DFT (PBEsol) predicts that the (10-11) surface of Pt3Pd2 in R-3m (7.1 Å film) has a WF of 5.43 eV.
DFT (PBE) gives a neutral Ga-on-P antisite in Ga4N3P in P3m1 (32-atom cell) a near-Fermi-level density of states (DOS, window half-width ≈ 0.4 eV) of 0.054 states/eV per atom.
LAK gives a Cd-for-Al substitution (CdAl) in AlSiSr in P$\bar{6}$m2 (1 in 8) a near-Fermi-level density of states (DOS, window half-width ≈ 0.4 eV) of 0.341 states/eV per atom.
PET-OMat-S (machine-learned potential) predicts that ordered Ta$_{0.5}$Nb$_{0.5}$Ru in P4/mmm has a V/N of 16.2 Å^3/atom.
DFT (r2SCAN) gives Li$_{5}$Sn$_{2}$ in R$\bar{3}$m a length of lattice vector a of 4.700 Å and a c of 19.62 Å. Experiment gives it a = 4.74, c = 19.83 Å (single crystal, X-ray diffraction).
PBE0@PBE gives a (010)-oriented surface of monoclinic HfO$_{2}$ (5.2 Å film) a calculated direct band gap of 4.196 eV. Measurements on bulk HfO2 (monoclinic, P21/c) find a smallest direct gap of 5.61 eV (powder, 300 K, diffuse reflectance).
PBE+D3(BJ) predicts that a neutral Se antisite on the Mo site (SeMo) in MoSe$_{4}$Ta in P$\bar{6}$m2 (24-atom cell) has a mean radial displacement of the defect's first coordination shell (positive outward) of 0.115 Å and a largest displacement magnitude among host-lattice atoms of 0.180 Å.
DFT (r2SCAN) predicts that a (010)-oriented surface of GaIn$_{2}$P$_{3}$ in Imm2 (12.1 Å film) has a surface energy per unit area of 0.76 J m⁻².